Computed values

PBE gives monoclinic Sc3InAlN5 (Cm, No. 8) (keeping the Sc3GaAlN5 lattice) an electron effective mass of 0.46 m₀. PBEsol gives tetragonal In3Ga2AlAs6 (P-4m2, No. 115) (uniaxially strained by +1.2% along [100]) a unit-cell parameter c of 17.54 angstrom, a ρ of 5.208 g/cm³, a mean nearest-neighbor separation of 2.516 angstrom, a d_min(As–first shell) of 2.476 angstrom, a longest As–neighbour distance in the first coordination sphere of 2.624 angstrom and a mean transverse strain ε_trans of -0.316 %. WC gives trigonal Ge3STe2 (P-3m1, No. 164) (remark: doubtful: the gap is so narrow that the bands may be inverted) an electron effective mass of 0.03 m₀. LDA gives rhombohedral K3NaMnCl6 (R-3c, No. 167) (spins antiparallel between neighbouring (0001) planes) a cell volume per atom of 23.5 A^3/atom. In the lab, K3NaMnCl6 (R-3c) shows a volume of 26.80 Å³/atom (diffraction). PBE predicts that AgIn2 (I4/mmm) (at 1 GPa) has a unit cell dimension a of 3.263 angstrom, a unit-cell parameter c of 12.79 angstrom, a ρ of 8.229 g/cm³, a mean nearest-neighbor separation of 3.039 angstrom, a d_min(In–first shell) of 3.039 angstrom and a longest In–neighbour distance in the first coordination sphere of 3.359 angstrom. PBE gives tetragonal MnFePd6 (P4/mmm, No. 123) a density of electronic states g(E) within roughly 0.2 eV on either side of the Fermi level of 0.730 states/eV per atom, a spin polarization near EF of -18.36 % and a maximum spin magnetic moment on a single atom of 3.911 μ_B. PBE+D3(BJ) gives trigonal WTaS3Se (P3m1, No. 156) a density of electronic states g(E) within roughly 0.2 eV on either side of the Fermi level of 0.408 states/eV per atom. r2SCAN gives a 2D sheet of copper tungsten sulfide (remark: doubtful) a lowest optical phonon frequency at Γ (imaginary shown as negative) of 81.44 cm⁻¹. PBEsol predicts that monoclinic Hf2TiVO8 (P2, No. 3) (uniaxially strained by +2.4% along [010]) (remark: doubtful) has a density of electronic states g(E) within roughly 0.4 eV on either side of the Fermi level of 0.277 states/eV per atom and a spin polarization near EF of 97.23 %. PET-MAD-S 1.6 (machine-learned potential) gives MgCdHgTe3 (P3m1) a lowest optical phonon frequency at Γ (imaginary shown as negative) of 13.89 cm⁻¹. PBEsol predicts that rhombohedral Cs3RbClI3 (R-3m, No. 166) has a cell volume per atom of 42.3 A^3/atom. PBE predicts that orthorhombic TbMo3Fe9 (Imm2, No. 44) has a formation energy of -0.01 eV/atom. PBEsol predicts that monoclinic NiAl2B6 (C2/m, No. 12) has a formation energy of -0.04 eV/atom. r2SCAN gives orthorhombic Zr4NbO10 (Immm, No. 71) a formation energy of -3.45 eV/atom. r2SCAN predicts that orthorhombic MoPtNiAl3 (Amm2, No. 38) (uniaxially strained by -1.2% along [100]) has a longest Mo–neighbour distance in the first coordination sphere of 2.963 angstrom and a mean transverse strain ε_trans of 0.472 %. r2SCAN gives Ga4Sb3As (P-43m) a ρ of 5.469 g/cm³, a mean nearest-neighbor separation of 2.561 angstrom, a unit cell dimension a of 6.021 angstrom and an average As-site bond length (4 nearest neighbors) of 2.514 angstrom. PET-MAD-S 1.6+D3(BJ) (machine-learned potential) gives orthorhombic Hf3SnO8 (Amm2, No. 38) (+3.6% biaxial strain in (001), no Poisson relaxation) an E_strained − E_unstrained of 50.93 meV/atom and an average in-plane stress (σxx + σyy)/2 (tensile > 0) of 18.76 GPa. r2SCAN predicts that B6N5Sb (R32) (remark: doubtful: it includes the strain energy of another functional's geometry) has a formation energy of -0.36 eV/atom. SevenNet-l3i5+D3(BJ) (machine-learned potential) gives TaNbP2 (Imm2) a lowest optical phonon frequency at Γ (imaginary shown as negative) of 133.3 cm⁻¹. HSE03 gives a 2D sheet of stannous selenide (isotropic in-plane strain of -2%) (remark: doubtful: the k-points may have missed a band edge, or a crossing of bands) a calculated E_gap of 0.98 eV. mBJ predicts that rhombohedral ordered In0.2Al0.8N (R-3m, No. 166) (remark: doubtful) has an electron effective mass of 0.45 m₀. PW91 predicts that orthorhombic TiTaO4 (Cmmm, No. 65) (at 15 GPa) has a calculated E_gap of 0.00 eV. PBEsol predicts that a sheet of In3Se2S (remark: doubtful) has an orientationally averaged effective hole mass (harmonic average) of 7.722 m₀. MACE-MPA-0 (machine-learned potential) gives trigonal GeSi4C (P3m1, No. 156) (+1% (0001) biaxial strain) a cell volume per atom of 17.7 A^3/atom. PBEsol gives rhombohedral barium metatitanate (remark: doubtful) an electron effective mass of 1.02 m₀. When BaTiO3 (phase not stated) is measured, the electron mass is 10 m_e (smallest effective mass, slightly oxygen-deficient). PBE+U predicts that tetragonal ordered Mg0.5Zn0.5O (P-4m2, No. 115) has a cell volume per atom of 11.9 A^3/atom. LDA gives hcp columbium (remark: without LO-TO splitting) an ω_max(Γ) of 247 cm⁻¹. PBEsol predicts that V2NbMoO8 (Cmmm) (+1.6% uniaxial strain along [001], other dimensions held) has a density of electronic states g(E) within roughly 0.4 eV on either side of the Fermi level of 0.526 states/eV per atom, a spin polarization near EF of 47.90 %, a maximum spin magnetic moment on a single atom of 1.348 μ_B, an E_strained − E_unstrained of 2.629 meV/atom and a uniaxial tensile stress (negative in compression) of 5.395 GPa. SevenNet-l3i5+D3(BJ) (machine-learned potential) gives tetragonal strontium hafnium sulfide (P4mm, No. 99) a formation energy of -1.84 eV/atom. r2SCAN predicts that tetragonal ScPb2SbO6 (I4/mmm, No. 139) has a cell volume per atom of 13.3 A^3/atom. PBEsol predicts that tetragonal TeMoO6 (P4/mmm, No. 123) (at 7.5 GPa) has a unit cell dimension a of 3.744 angstrom, a unit-cell parameter c of 7.479 angstrom, a ρ of 5.062 g/cm³, a mean nearest-neighbor separation of 1.869 angstrom and an average Te-site bond length (6 nearest neighbors) of 1.873 angstrom. TPSS predicts that trigonal SiSSe (P3m1, No. 156) (remark: doubtful: it includes the strain energy of another functional's geometry) has a formation energy of -0.44 eV/atom.